* Pb2O3 [#173]: r²SCAN magnetic moment per atom 0.00 μ_B/atom
* Ga3Sc5 [#140], ISPIN = 1: r²SCAN heat of formation -0.59 eV atom⁻¹ [measured: Ga3Sc5 (P63/mcm): formation enthalpy -475.2 kJ/mol (powder, 298 K, direct synthesis calorimetry)]
* LuAgTe2 [P3m1]: DD-r2SCANH with spin-orbit coupling theoretical bandgap energy 1.64 eV
* Sc2CF2 [#166]: r²SCAN r2SCAN-calculated ε_inf 6.25
* CeSF [#129]: GGA-PBE magnetic moment per atom 0.00 μ_B/atom
* CrBe4O5 [#131]: r2SCAN+U theoretical bandgap energy 2.50 eV
* BiCaO3 [#62]: r²SCAN magnetic moment per atom 0.00 μ_B/atom
* MnSiN2 [#122]: r²SCAN maximum altermagnetic spin splitting 0.09 eV, E(lowest non-altermagnetic order) − E(lowest altermagnetic order) 60.8 meV per magnetic atom
* Cu2Cr5Se8 [R-3m]: r2SCAN+rVV10 magnetisation μ_0M 0.64 T, magnetic energy difference ΔE = E_other − E_FM (lowest-energy other order) 25 meV per magnetic atom
* ilmenite-type NiMnO3 [R-3]: r2SCAN+U magnetic moment per atom 0.20 μ_B/atom [measured: saturation moment per atom 0.088 μB (298 K, room temperature, not ground state)]
* Al2CuAsSe2 [#119]: r²SCAN magnetic moment per atom 0.00 μ_B/atom
* Pt2HgI6 [#2]: HSE theoretical direct gap E_g^dir 1.89 eV